Simulation summary

formula	space group	functional	V/N [A^3/atom]	experimental value
Mn₅Fe₃	R32, No. 155	MEAM (force field)	12.3	-
scandium niobate	I4₁/a, No. 88	PBEsol	10.7	-
Ta3Cr	P4/mmm	r²SCAN+SOC	16.4	-
β-Bi₂Pd	-	PET-OMAD-S (machine-learned potential)	24.0	volume = 24.46 Å³/atom (diffraction)